Benchmark for C2H3Cd2N3O5S (C2/c)

Volume
- experiment: 11.53 Å³/atom (298 K, diffraction)
- calculated, r²SCAN+rVV10: 11.31 Å³/atom